First-principles data

| crystal | symmetry | case | method | remark | result | experimental value |
|---|---|---|---|---|---|---|
| 15R-SiC | - | +1.5% biaxial strain in the (0001) plane | GFN1-xTB (tight binding) | - | hole mass (harmonic mean over directions) 0.878 m_e; energy relative to the unstrained cell 7.546 meV/atom; mean in-plane stress, positive in tension 6.986 GPa | unstrained SiC (phase not stated): hole mass = 1 m_e |
| Al2GaInO6 | R3, rhombohedral | +3% uniaxial strain along [1-100] | MACE-MPA-0 (machine-learned potential) | - | volume 10.2 Å³ per atom | - |
| Ag | Fm-3m | - | optB86b-vdW | - | volume 17.1 Å³ per atom | volume = 17.05 Å³/atom (293 K, diffraction) |
| VGaO4 | Cmmm, orthorhombic | at 10 GPa | DFT (PBEsol) | - | longest distance from O to its first shell of neighbours 1.995 Å; change in volume -4.421 % | - |
| 1T-SnSe2 | P-3m1, trigonal | +1.2% biaxial strain in the (0001) plane | PBE+D3(BJ) | - | energy relative to the unstrained cell 2.333 meV/atom; mean in-plane stress, positive in tension 1.258 GPa | - |
| Ti2NbHf2C5 | Imm2, orthorhombic | - | r2SCAN meta-GGA | - | longest distance from C to its first shell of neighbours 2.307 Å | - |
| PbV3Mn4O12 | R-3, rhombohedral | - | PBE+U | - | lattice constant a 10.85 Å; lattice constant c 6.484 Å | - |
| GeSiN2O | Cm, monoclinic | +1.5% uniaxial strain along [100], other dimensions held | PET-MAD-S 1.6 (machine-learned potential) | - | energy relative to the unstrained cell 1.749 meV/atom; uniaxial stress, positive in tension 2.970 GPa | - |
| TiGeSi | F222, orthorhombic | -1.5% uniaxial strain along [001] | DFT (PBE) | - | volume 15.0 Å³ per atom | - |
| ZnNiMn2 | P4/mmm, tetragonal | +2% uniaxial strain along [100], other dimensions held | DFT (PBE) | - | mean distance to the nearest neighbour 2.569 Å; shortest distance from Zn to its first shell of neighbours 2.647 Å; longest distance from Zn to its first shell of neighbours 3.068 Å | - |
| ZnMg2O3 | P-3m1, trigonal | +1.6% uniaxial strain along [0001], other dimensions held | r2SCAN+D4 | - | theoretical smallest direct gap 3.884 eV | - |
| AlNbO4 | Cmmm | +2% biaxial strain in the (001) plane | HSE06@PBE | - | theoretical smallest direct gap 3.318 eV | - |
| Ni3Ag2Cu3Al4 | P3m1 | - | MACE-MPA-0 (machine-learned potential) | without LO-TO splitting | highest zone-center phonon 304 cm⁻¹ | - |
| ZnPt3O6 | Cmmm, orthorhombic | +1.5% uniaxial strain along [100] | r2SCAN meta-GGA | - | longest distance from O to its first shell of neighbours 2.176 Å; mean transverse strain -0.423 % | - |
| NiPd | P-3m1, trigonal | -3% biaxial strain in the (0001) plane, other dimensions held | DFT (PBEsol) | - | theoretical band gap 0.00 eV | - |
| Ruddlesden-Popper TiSr2O4 | - | at 8 GPa | HSE06 hybrid DFT | - | theoretical band gap 3.54 eV | TiSr2O4 (I4/mmm) at ambient pressure: band gap = 3.5 eV (powder, UV-Vis against BaSO4) |
| NiCuAl2 | P4/mmm | -1% biaxial strain in the (100) plane | DFT (PBEsol) | - | volume 12.2 Å³ per atom | - |
| SnGe2SiO8 | Pmmm, orthorhombic | -0.75% biaxial strain in the (001) plane | DFT (PBE) | - | static dielectric constant 16.1 | - |
| cubic LaAlO3 | Pm-3m | +3% biaxial strain in the (110) plane | DFT (PBE) | - | volume 11.6 Å³ per atom | unstrained LaAlO3 (Pm-3m): volume = 11.11 Å³/atom (diffraction) |
| CuH2AsO4 | Pna21, orthorhombic | -1.5% uniaxial strain along [010], other dimensions held | DFT (PBE) | doubtful: the gap is so narrow that the bands may be inverted | hole mass (harmonic mean over directions) 4.141 m_e | - |
| cubic perovskite NbSrO3 | Pm-3m, cubic | +1.6% uniaxial strain along [111] | DFT (PBEsol) | - | lattice constant a 4.025 Å; density 5.823 g/cm³; mean distance to the nearest neighbour 2.175 Å; shortest distance from O to its first shell of neighbours 2.012 Å; longest distance from O to its first shell of neighbours 2.012 Å; mean transverse strain -0.573 % | unstrained NbSrO3 (cubic perovskite, Pm-3m): a = 4.023 Å |
| Al2InBN4 | P3m1, trigonal | - | rev-vdW-DF2 | - | formation energy -0.06 eV per atom | - |
| anatase TiO2 | I41/amd | - | WC | - | theoretical band gap 2.12 eV | band gap = 3.17 eV (powder, 295 K, diffuse reflectance) |
| rocksalt BaSe | - | - | DFT (PBEsol) | - | volume 35.1 Å³ per atom | volume = 35.94 Å³/atom (diffraction) |